Computed values

When HAsOI₂ in P-1, no. 2 is calculated with r²SCAN+D4, the average volume per atom is 27.5 Å^3/atom.
We ran r2SCAN on Ru₂NbSn in I4/mmm, no. 139 and found that its average volume per atom is 16.0 Å^3/atom.
We ran HSE06 on MgBeP2O7 in P1 and found that its average volume per atom is 12.7 Å^3/atom.
We ran PBE+U on KCr₂F₆ in Cm, no. 8 and found that its average volume per atom is 14.9 Å^3/atom.
We ran r2SCAN on CoReO4Cl in R3m and found that its average volume per atom is 19.3 Å^3/atom.
We ran r2SCAN on Co₅Pd in P4/nmm, no. 129 and found that its average volume per atom is 11.7 Å^3/atom.
When LaYCoAlO₆ in Pc, no. 7 is calculated with r²SCAN+U, the average volume per atom is 10.6 Å^3/atom.
When CsZnCrSe₃ in Cmcm, no. 63 is calculated with r²SCAN+rVV10, the average volume per atom is 25.8 Å^3/atom.
We ran r2SCAN on Ti₂VCo₃B₃ in Amm2, no. 38 and found that its average volume per atom is 10.0 Å^3/atom.
We ran r2SCAN on FeAsO₄ in I4₁md, no. 109 and found that its average volume per atom is 9.8 Å^3/atom. As measured, FeAsO4 (P21/c) has a volume of 12.36 Å³/atom (diffraction).
We ran r2SCAN on K₂GeH₆ in Fm-3m, no. 225 and found that its average volume per atom is 13.5 Å^3/atom.
When TaFeSi in Pnma, no. 62 (spin-paired calculation) is calculated with r2SCAN, the average volume per atom is 13.2 Å^3/atom.
We ran r²SCAN+rVV10 on wilkmanite (Ni₃Se₄) in C2/m, no. 12 and found that its average volume per atom is 16.7 Å^3/atom. As measured, Ni3Se4 (C2/m) has a volume of 16.79 Å³/atom (diffraction).
We ran r²SCAN+U on RbFeSiO4 in P63 and found that its average volume per atom is 16.1 Å^3/atom.
We ran r²SCAN+D4 on AcBr₃ in P6₃/mmc, no. 194 and found that its average volume per atom is 40.8 Å^3/atom. As measured, AcBr3 (P63/m) has a volume of 33.06 Å³/atom (diffraction).
When YPd₂Ge in Pnma, no. 62 is calculated with r2SCAN, the average volume per atom is 18.2 Å^3/atom.
We ran r2SCAN on BaGaGe5 in Cm and found that its average volume per atom is 25.1 Å^3/atom.
When PtPoO4 in P21/c is calculated with r²SCAN+rVV10, the average volume per atom is 11.8 Å^3/atom.
When W2I3Br3 in P-62m is calculated with r²SCAN+U+rVV10, the average volume per atom is 34.4 Å^3/atom.
We ran r2SCAN on Eu₂HfO₄ in P2₁/c, no. 14 and found that its average volume per atom is 15.0 Å^3/atom.
When Lu₃Ni₃Ga₈ in Immm, no. 71 is calculated with r2SCAN, the average volume per atom is 16.3 Å^3/atom.
We ran r²SCAN+rVV10 on Hg₂B₂O₅ in P2₁/m, no. 11 and found that its average volume per atom is 13.5 Å^3/atom.
When BaPtH₆ in R-3m, no. 166 is calculated with r2SCAN, the average volume per atom is 11.9 Å^3/atom.
We ran r²SCAN+rVV10 on RbFe₂S₃ in Cmcm, no. 63 and found that its average volume per atom is 23.1 Å^3/atom. In experiments on it, the volume is 23.52 Å³/atom (diffraction).
When LiI in F-43m, no. 216 is calculated with HSE06, the average volume per atom is 43.6 Å^3/atom. As measured, LiI (Fm-3m) has a volume of 27.00 Å³/atom (diffraction).
We ran r²SCAN+D4 on GeSe·2H₂O in Cmc2₁, no. 36 and found that its average volume per atom is 11.6 Å^3/atom.
When SrCuIO6 in R3 is calculated with r2SCAN, the average volume per atom is 14.7 Å^3/atom.
We ran PBEsol on Cr₂TaWO₈ in P2, no. 3 and found that its average volume per atom is 10.5 Å^3/atom.
We ran r2SCAN on Lu₄Al₂O in I4/mmm, no. 139 and found that its average volume per atom is 22.1 Å^3/atom.
When LaYSe₂ in R-3m, no. 166 is calculated with r2SCAN, the average volume per atom is 26.1 Å^3/atom.
When CsCuNiF6 in Imma is calculated with r²SCAN+U, the average volume per atom is 14.7 Å^3/atom.
When RbPt₂S₃ in R-3m, no. 166 is calculated with r2SCAN, the average volume per atom is 24.4 Å^3/atom.